Calculations on Zr$_{3}$GeO$_{8}$ (#38) (in the unit cell of Zr$_{3}$HfO$_{8}$) with HSE06@PBE yield a calculated smallest direct gap of 3.760 eV.

Calculations on ordered W$_{0.5}$Mo$_{0.5}$O$_{3}$ (#74) (under 2 GPa) with HSE06@PBE yield a calculated smallest direct gap of 1.810 eV.

Experimentally, NaSbO3 (ilmenite, R-3) at ambient pressure has a band gap of 3.6 eV. Calculations on NaSbO3 (P4/mbm) (at 8 GPa) with HSE06@PBE yield a calculated smallest direct gap of 3.856 eV.

Calculations on Cd2SSe (P-4m2) with vdW-DF2 yield a calculated smallest direct gap of 0.393 eV.

Experiment gives Al2CaS4 (Fddd) a band gap of 4.63 eV (single crystal, 300 K, optical energy gap). With PW91, we obtain for Al$_{2}$CaS$_{4}$ (#227) a calculated smallest direct gap of 2.661 eV.

Experimentally, Mg0.5Zn0.5O (alloy, P63mc) has a band gap of 4.5 eV (film). Calculations on ordered Mg$_{0.5}$Zn$_{0.5}$O (#115) with DFT-HSE06 yield a calculated smallest direct gap of 3.562 eV.

Experimentally, unstrained W0.5Mo0.5S2 (alloy, 2H, P63/mmc) has a smallest direct gap of 1.94 eV (80 K, reflectance spectroscopy). Calculations on ordered W$_{0.5}$Mo$_{0.5}$S$_{2}$ (#187) (under uniaxial strain of -1% in the [11-20] direction) with GFN1-xTB (tight binding) (remark: doubtful: it relaxed to a cell whose proportions differ from the given one's by over 8%) yield a calculated smallest direct gap of 1.169 eV.

In experiments on HfO2 (monoclinic, P21/c), the smallest direct gap is 5.61 eV (powder, 300 K, diffuse reflectance). With PBE0@PBE, we obtain for fluorite HfO$_{2}$ a calculated smallest direct gap of 6.356 eV.

Calculations on a sheet of InCl (on the lattice of InBr) with GLLB-SC yield a calculated smallest direct gap of 4.951 eV.

With DFT-PBE, we obtain for MgCd2S3 (P63mc) a calculated smallest direct gap of 1.594 eV.

With HSE06@PBE, we obtain for SnGe2O6 (C222) a calculated smallest direct gap of 4.367 eV.

Calculations on SiBr4 (P21/c) (+0.75% uniaxial strain along [001]) with r2SCAN+D3(BJ) yield a calculated smallest direct gap of 4.752 eV.

With PBE0, we obtain for InAlPAs (#25) (in the unit cell of InAlPSb) a calculated smallest direct gap of 1.450 eV.

With DFT (LDA), we obtain for InGaAlN$_{3}$ (#8) a calculated smallest direct gap of 1.404 eV.

When CdCl2 (R-3m) is measured, the band gap is 6.4 eV (single crystal, near-normal-incidence reflectance). Calculations on CdCl2 (R-3m) with GW (G0W0@PBE) yield a calculated smallest direct gap of 5.521 eV.

Calculations on a sheet of WSSe (-0.75% biaxial strain in its plane) with DFT-PBE yield a calculated smallest direct gap of 1.813 eV.